## WPF (P-6m2), at 1 GPa
r2SCAN+rVV10 results
volume: 14.4 Å³ per atom

## Fe2Mn3LiO8 (R3m, No. 160), at 3 GPa
r²SCAN results
calculated band gap: 0.00 eV

## Ag3Cu3In2 (Pmm2)
GGA-PBE results
volume: 16.8 Å³ per atom

## Al7Cu3Ni4 (P3m1, No. 156)
MACE-MPA-0 (machine-learned potential) results
formation energy: -0.02 eV per atom

## rock-salt CsI, +1% biaxial strain parallel to (111)
GGA-PBEsol results
calculated smallest direct gap: 3.882 eV
experimental value: unstrained CsI (B2 (CsCl-type), Pm-3m): band gap = 6.3 eV

## BiSbAs2O8 (Pm), +2% uniaxial strain along [001]
rVV10 results
volume: 15.2 Å³ per atom

## MoReS4, sheet, +2% biaxial strain in its plane
optB88-vdW results
work function: 4.62 eV

## L11 CuNi, uniaxial [1-100] strain of -0.8%
DFT-LDA results
calculated band gap: 0.00 eV

## AlCuTe2 (P3m1, No. 156), -2% biaxial strain parallel to (0001)
AM05 results
energy relative to the unstrained cell: 7.747 meV/atom
mean in-plane stress, positive in tension: -2.300 GPa

## wurtzite CdTe, +1.6% biaxial strain parallel to (0001)
GGA-PBEsol results
volume: 34.5 Å³ per atom
experimental value: unstrained CdTe (F-43m): volume = 34.01 Å³/atom (diffraction)

## SnGe5Te3Se3, 2D sheet
HSEsol results
calculated smallest direct gap: 1.091 eV

## rock-salt GeTe
r²SCAN results
remark: doubtful: it includes the strain energy of another functional's geometry
formation energy: 0.01 eV per atom
experimental value: GeTe (R3m): formation enthalpy = -49.5 kJ/mol (powder, 298 K)

## In6SbAs5 (P3m1, No. 156), uniaxial [0001] strain of -1%
GFN1-xTB (tight binding) results
volume: 29.1 Å³ per atom

## RuTiO3 (R3c, No. 161), at 7.5 GPa
GGA-PBEsol results
remark: doubtful: the gap is so narrow that the bands may be inverted
hole mass (harmonic mean over directions): 0.494 m_e

## Y2O2Se (I4/mmm)
r²SCAN results
remark: doubtful: it includes the strain energy of another functional's geometry
formation energy: -3.42 eV per atom

## Fe3Rh (Fm-3m)
r2SCAN+rVV10 results
magnetic moment: 2.38 μB per atom
experimental value: Fe0.75Rh0.25 (alloy): saturation moment per atom = 2.39 μB (0 K)

## LaInN2 (P4/mmm)
PET-OMat-S (machine-learned potential) results
formation energy: -0.45 eV per atom

## ReSSe (P-6m2, No. 187), keeping the WSSe lattice
DFT-LDA results
density of states within about 0.2 eV of the Fermi level: 0.886 states/eV per atom
largest spin moment on one atom: 0.001 μB

## face-centered cubic Ag
GGA-PBE results
remark: doubtful
density of states within about 0.2 eV of the Fermi level: 0.263 states/eV per atom
mean Fermi velocity: 14.19 10⁵ m/s

## Sn4IrLa2 (Amm2, No. 38), +3% biaxial strain parallel to (010)
GGA-PBE results
volume: 28.2 Å³ per atom

## CoCu (P63/mmc), +1.6% uniaxial strain along [1-100]
GGA-PBEsol results
lattice constant a: 2.481 Å
lattice constant c: 8.302 Å
density: 9.299 g/cm³
mean distance to the nearest neighbour: 2.439 Å
shortest distance from Co to its first shell of neighbours: 2.439 Å
longest distance from Co to its first shell of neighbours: 2.519 Å

## VAg3O4 (C2/c, No. 15), +3% biaxial strain parallel to (001)
GGA-PBE results
electron effective mass: 1.43 electron masses

## Ta2LuYO8 (C2, No. 5)
GGA-PBE results
remark: doubtful
electron effective mass: 1.52 electron masses

## wurtzite AlN (P6_3mc, No. 186), -1.6% biaxial strain parallel to (10-10)
GGA-PBEsol results
static dielectric constant: 8.5
experimental value: unstrained AlN (hexagonal, P63mc): static permittivity = 8.5